HSE06+D3 gives Pt$_{5}$S$_{8}$Se$_{2}$ (P-3m1) (at p = 1.5 GPa) a relative change in volume ΔV/V$_{0}$ of -6.157 %. Experiment gives Fe3Ge (Pm-3m) an ordered moment of 2.2 μB (for Fe, magnetization and Mossbauer spectroscopy). LDA predicts that L12 Fe$_{3}$Ge has an average DOS within approximately ±0.2 eV of the Fermi level of 0.930 states/eV per atom, a Fermi-surface average of v$_{F}$ of 2.099 10⁵ m/s, a spin polarisation near the Fermi level of -58.14 % and a max. atomic spin moment m$_{s}$ of 2.023 Bohr magnetons. In experiments on BiNbO4 (P-1), the optical gap is 3.36 eV (at an unstated temperature, by diffuse reflectance, on a polycrystal). revTPSS predicts that beta-bismuth niobate ((010) plane strained biaxially by -0.5%) has a calculated band gap of 2.61 eV. rVV10 gives GaInSeTe (R3m) a unit-cell edge length a of 4.141 Å, a unit-cell parameter c of 50.28 Å, a theoretical density of 5.218 g/cm3 and a nearest-neighbor distance averaged over all atoms of 2.684 Å. r²SCAN gives GaIrCa$_{2}$O$_{6}$ (C2/m) (remark: doubtful: two programs disagree under PBEsol) an average DOS within approximately ±0.2 eV of the Fermi level of 0.377 states/eV per atom and a spin polarisation near the Fermi level of -98.38 %. PET-OMat-S (machine-learned potential) gives Ga$_{5}$Co$_{2}$Sr (Immm) a volume per atom of 17.9 Å³/atom. LDA gives Sn$_{4}$ZnAlIn$_{4}$Mg$_{2}$ (I222) ((010) plane strained biaxially by -0.5%) (remark: doubtful) an average DOS within approximately ±0.4 eV of the Fermi level of 0.373 states/eV per atom. rev-vdW-DF2 predicts that PoAsBr (P3m1) (remark: doubtful: the gap is so narrow that the bands may be inverted) has an effective mass of electrons of 0.23 m0.